Task: estimate the PBE result for HfZrTi6O16 (P1).
Answer: ΔHf -3.15 eV/atom

Task: estimate the MACE-MPA-0 (machine-learned potential) result for orthorhombic LuLaB8 (#26).
Answer: ΔHf -0.57 eV/atom

Task: estimate the PET-OMat-S (machine-learned potential) result for rhombohedral ScTi3N4 (#166).
Answer: ΔHf -1.83 eV/atom

Q: What does LDA give for cubic CuIr3 (#221)?
A: The ΔHf is 0.24 eV/atom.

Task: estimate the rev-vdW-DF2 result for an atomically thin sheet of monoclinic SnPtS2Se2 (#12) (layer number N = 1) (remark: doubtful: it includes the strain energy of another functional's geometry).
Answer: ΔHf -0.31 eV/atom

Q: What does PBEsol give for Ga3PAsSb (P3m1)?
A: The ΔHf is -0.22 eV/atom.

Task: estimate the r2SCAN result for HgCdTe2 (I-42d) (remark: doubtful: it includes the strain energy of another functional's geometry).
Answer: ΔHf -0.37 eV/atom

Task: estimate the PBEsol result for hexagonal Mo3TlSe3 (#176).
Answer: ΔHf -0.48 eV/atom

Task: estimate the LDA result for trigonal AlGa5N6 (#157) (remark: doubtful: it includes the strain energy of another functional's geometry).
Answer: ΔHf -0.87 eV/atom

Q: What does PBE+D3(BJ) give for GaSb-I (remark: doubtful: it includes the strain energy of another functional's geometry)?
A: The ΔHf is -0.09 eV/atom.
As measured, it has a formation enthalpy of -9.9 kcal/mol (298 K).

Q: What does LDA give for orthorhombic SbSeI (#62) (remark: doubtful: it includes the strain energy of another functional's geometry)?
A: The ΔHf is -0.60 eV/atom.
In the lab, it shows a formation enthalpy of -22.3 kcal/mol, or -0.322 eV/atom (vapour pressure measurement).

Q: What does PBE give for rhombohedral ordered PbSe0.5Te0.5 (#166) (remark: doubtful: it includes the strain energy of another functional's geometry)?
A: The ΔHf is -0.46 eV/atom.

Task: estimate the SCAN result for a sheet of delta-GaSe (P63mc) (1 layer) (remark: doubtful: it includes the strain energy of another functional's geometry).
Answer: ΔHf -0.61 eV/atom

Q: What does PBE+D3(BJ) give for an atomically thin sheet of monoclinic VSn2SSe5 (#8) (layer number N = 1)?
A: The ΔHf is -0.34 eV/atom.

Task: estimate the PBEsol result for trigonal Ba2SrZr3O9 (#164) (remark: doubtful: it includes the strain energy of another functional's geometry).
Answer: ΔHf -3.36 eV/atom

Task: estimate the PET-OMat-S+D3(BJ) (machine-learned potential) result for Zn2SnSiN4 (Pc).
Answer: ΔHf -0.51 eV/atom

Task: estimate the PBE result for tetragonal Cd2Sn2Hg4Te7S (#139).
Answer: ΔHf -0.15 eV/atom

Task: estimate the PBEsol+D3(BJ) result for cubic ordered Na0.25Li0.75H (#221).
Answer: ΔHf -0.39 eV/atom

Q: What does MACE-MPA-0 (machine-learned potential) give for hexagonal TiMo3N4 (#187)?
A: The ΔHf is -0.68 eV/atom.

Q: What does rSCAN give for cubic Li4ZnCd3As4 (#215) (remark: doubtful: it includes the strain energy of another functional's geometry)?
A: The ΔHf is -0.58 eV/atom.

Q: What does r2SCAN give for orthorhombic ZrGe2SiO8 (#65)?
A: The ΔHf is -2.48 eV/atom.

Task: estimate the r²SCAN+D3(BJ) result for rhombohedral K4ZnAsP (#160) (remark: doubtful: it includes the strain energy of another functional's geometry).
Answer: ΔHf -0.56 eV/atom

Q: What does PET-OMat-S (machine-learned potential) give for monoclinic PbGeBr2I2 (#10) (remark: doubtful: it includes the strain energy of another functional's geometry)?
A: The ΔHf is -0.74 eV/atom.

Q: What does PBEsol give for rhombohedral Sc2O3 (#148)?
A: The ΔHf is -3.58 eV/atom.
When Sc2O3 (Ia-3) is measured, the formation enthalpy is -1908 kJ/mol (298 K, Kubaschewski thermochemical tables).